Ba2AgCuSb2 (P-6m2) (on the lattice of Ba2AgCuAs2) was studied in r²SCAN (remark: without LO-TO splitting), where its maximum zone-center phonon frequency (no LO-TO splitting) equals 222 cm⁻¹.
Within r²SCAN, Al5 As4 N1 (Imm2, orthorhombic) (same cell size and shape as Ga5NAs4) is found to have a computed band gap of 0.35 eV.
Within PBEsol, Cd1 Cu1 Ga1 S3 (Cm, monoclinic) (+3% (001) biaxial strain, out-of-plane dimension fixed) is found to have an elastic strain energy of 17.82 meV atom⁻¹ and an average in-plane stress (tensile positive) of 4.400 GPa.
Within PBEsol, SrMg6Al2 (P4/mmm) is found to have a bulk modulus B of 39 GPa.
hR24-tungsten triboride was studied in LDA, where its electronic density of states near the Fermi level (within about 0.2 eV) equals 0.098 states/eV per atom.
As3 P1 Si2 Zn2 (C2, monoclinic) was studied in GW (G0W0@r2SCAN), where its computed minimum direct band gap equals 1.742 eV.
Within LDA, Be1 In2 N4 Si1 (I-42m, tetragonal) is found to have a formation energy of -0.68 eV per atom.
Within HSE06, Ag1 O2 Sr1 (C2/m, monoclinic) is found to have an average volume per atom of 15.5 Å3/atom.
Zn2AlBiO6 (R3) was studied in PBEsol (remark: without LO-TO splitting), where its maximum zone-center phonon frequency (no LO-TO splitting) equals 629 cm⁻¹.
Br2 K3 N4 Na1 (Cm, monoclinic) (same cell size and shape as K3NaN4Cl2) was studied in PBEsol (remark: without LO-TO splitting), where its maximum zone-center phonon frequency (no LO-TO splitting) equals 1897 cm⁻¹.
Ca2 N1 Sn1 Zn1 (P4/mmm, tetragonal) was studied in HSE06, where its electronic density of states near the Fermi level (within about 0.2 eV) equals 0.225 states/eV per atom.
C2 Cl1 F1 La2 P4 (Pm, monoclinic) was studied in HISS+SOC, where its computed minimum direct band gap equals 1.038 eV and its harmonic average of the effective mass of holes over crystal directions equals 0.304 m0.
Within PET-OMAD-S (machine-learned potential), Au1 Ca2 Pd1 (Fm-3m, cubic) is found to have a bulk modulus B of 58 GPa.
Within PBEsol, In3Al2GaP6 (C2/m) is found to have a computed band gap of 0.00 eV.
Within HSE06, Cd2 Hg1 Mg2 Te5 (R3m, rhombohedral) (biaxially strained by -2.4% in the (0001) plane) is found to have an average volume per atom of 33.7 Å3/atom.
Measurements on PtIn2 (Fm-3m) find a volume of 21.37 Å³/atom (diffraction). Within r2SCAN+SOC, fluorite-type PtIn2 is found to have an average volume per atom of 21.8 Å3/atom.